LiIrO2 [R-3m, #166] by HSE06 => cell volume per atom 9.7 Å³ per atom
VPt2 [Cmcm, #63] by SevenNet-0 (machine-learned potential) => cell volume per atom 14.8 Å³ per atom [experiment: VPt2 (Immm): volume 14.39 Å³/atom (diffraction)]